We ran hybrid DFT (HSE06) on VPt$_2$Al$_4$ in R$\bar{3}$m, no. 166 (+3% uniaxial strain along [1-100]) (remark: not the ground state) and found that its density of states within about 0.4 eV of the Fermi level is 0.299 states/eV per atom. When CaBaTi2O6 in P4mm is calculated with DFT (PBEsol), the formation energy is -3.20 eV/atom. We ran PET-OMat-S (machine-learned potential) on Co$_3$NiAl$_2$ in Cm, no. 8 and found that its volume is 11.6 Å³/atom. We ran r²SCAN-L on Bi$_5$As$_4$Te in Immm, no. 71 (remark: doubtful: it includes the strain energy of another functional's geometry) and found that its formation energy is 0.00 eV/atom. We ran DFT (PBEsol) on MnGeSe$_4$ in C2/m, no. 12 (on the lattice of MnGeS4) and found that its net magnetic moment is 0.44 μB/atom. We ran DFT (r2SCAN) on HfTiPd$_2$Ni$_2$Al$_2$ in Pmn2$_1$, no. 31 (+1% biaxial strain in the (001) plane) and found that its longest distance from Al to its first shell of neighbours is 3.127 Å and its strain normal to the (001) plane is -1.338 %. When MnAl$_6$Sn$_2$ in P$\bar{6}$2m, no. 189 is calculated with WC, the density of states within about 0.2 eV of the Fermi level is 0.297 states/eV per atom, the spin polarisation near the Fermi level is 1.65 % and the largest spin moment on one atom is 0.626 μB. When InN in P4$_2$/mnm, no. 136 is calculated with PET-OMat-S (machine-learned potential), the volume is 16.8 Å³/atom. In experiments on InN (P63mc), the volume is 15.39 Å³/atom (diffraction). When YIrAl in P$\bar{6}$2m, no. 189 is calculated with PET-OMat-S (machine-learned potential), the lowest optical phonon at the zone centre (negative if imaginary) is 77.47 cm⁻¹. When Mn$_3$Ga in P6$_3$/mmc, no. 194 (at 4 GPa) is calculated with rSCAN (remark: not the ground state), the net magnetic moment is 1.44 μB/atom. Experiment gives Mn3Ga (D022, I4/mmm) at ambient pressure a saturation moment per atom of 0.26 μB. When SbS2 in C2/m (+1.5% biaxial strain in the (001) plane) is calculated with rev-vdW-DF2, the hole mass (harmonic mean over directions) is 0.321 m_e, the energy relative to the unstrained cell is 3.199 meV/atom and the mean in-plane stress, positive in tension is 1.488 GPa. We ran PET-OMAD-S (machine-learned potential) on Sr$_2$Al$_2$Se$_5$ in Ima2, no. 46 and found that its bulk modulus is 49 GPa. When Co$_7$CuN$_2$ in P4/mmm, no. 123 is calculated with MVS, the density of states within about 0.2 eV of the Fermi level is 0.716 states/eV per atom, the spin polarisation near the Fermi level is -80.12 % and the largest spin moment on one atom is 2.092 μB. When Sc$_5$GeSeS$_4$ in C2/m, no. 12 (+3.6% biaxial strain in the (010) plane, other dimensions held) is calculated with r²SCAN+SOC, the calculated band gap is 0.00 eV. We ran LAK on MgIn$_2$O$_4$ in Cmce, no. 64 and found that its calculated smallest direct gap is 1.528 eV. When NaSr$_3$Pd in I4mm, no. 107 is calculated with DFT (PBEsol), the elastic constant C33 is 18.19 GPa, the elastic constant C44 is 7.01 GPa, the Poisson's ratio (Hill average) is 0.258, the longitudinal speed of sound in a polycrystal is 2.918 km/s, the transverse speed of sound in a polycrystal is 1.667 km/s and the elastic Debye temperature is 159.6 K.